First-principles data

NiAgZn₄ [C2/m], (100) surface plane, 12.9 Å thick layer / DFT (PBEsol) / work function Φ 3.84 eV
Zr8C3N2 [C2/m], (110) surface, 5.6 Å film / DFT (LDA) (remark: doubtful: it includes the strain energy of another functional's geometry) / E_surf 2.51 J m⁻²
Zr₂HfTaC₂N₂ [C2/m] / DFT (PBEsol) / ΔEf -1.35 eV atom⁻¹
Cd₂GeAs₄ [Pnma], lead substitutional on germanium, substitution level 1/4 / B1WC / computed widest band gap in the vicinity of the Fermi level 0.736 eV / computed energy separation between the highest filled and lowest empty states 0.736 eV
MgSc2MoO6 [R3], neutral Sc-on-Mo antisite, 40-atom cell / DFT (r2SCAN) / total spin magnetic moment of the cell 5 μ_B / maximum local spin moment 0.971 μ_B
rubidium rhodizonate [C2/m] / hybrid DFT (HSE06) / computed widest band gap in the vicinity of the Fermi level 2.479 eV / computed energy separation between the highest filled and lowest empty states 1.800 eV
Ta₄Nb₂C₃ [P3m1], neutral boron at an interstitial site, supercell size: 36 atoms, reference: pure elements / DFT (LDA) (remark: doubtful: it includes the strain energy of another functional's geometry) / formation enthalpy -0.66 eV
BaAg₂GeS₄ [I222], (001) surface plane, 11.9 Å thick layer / HSE12 / conduction band minimum below the vacuum level 3.23 eV
PtPdNi₂Si₂ [P4mm], neutral palladium-on-silicon antisite (next to 4 Ni, 4 Pd and 1 Pt), supercell size: 24 atoms, reference: pure elements / DFT (r2SCAN) / formation enthalpy 2.93 eV
BaCuZnAl [R3m] / r2SCAN+SOC / mean density of states in a window of roughly ±0.4 eV centred on EF 0.521 states/eV per atom
γ-GaSe [R3m], Ta substituting for Ga (site 2 of 2), 1 in 14 / DFT (r2SCAN) / computed widest band gap in the vicinity of the Fermi level 0.775 eV / computed energy separation between the highest filled and lowest empty states 0.775 eV; vs observed: undoped GaSe (R3m): band gap 2.0 eV
CeSiO4 [I41/amd], (110) surface, 9.9 Å film / DFT (r2SCAN) / IP 7.66 eV